First-principles data

| Crystal | Space group | Theory | Result | experiment |
|---|---|---|---|---|
| matlockite-type barium chlorofluoride | P4/nmm | r2SCANh | isotropic shear modulus 21.0 GPa; Young's modulus (isotropic average) 54.9 GPa; Poisson's ratio of a randomly oriented polycrystal 0.305; C11 77.8 GPa; C12 25.9 GPa; C13 37.4 GPa | C11 = 71.9 GPa (sound velocities), C12 = 28.2 GPa (sound velocities), C13 = 31.9 GPa (sound velocities) |
| spinel cobaltosic oxide | - | r2SCAN0 | average volume per atom 9.3 Å3/atom | volume = 9.37 Å³/atom (diffraction) |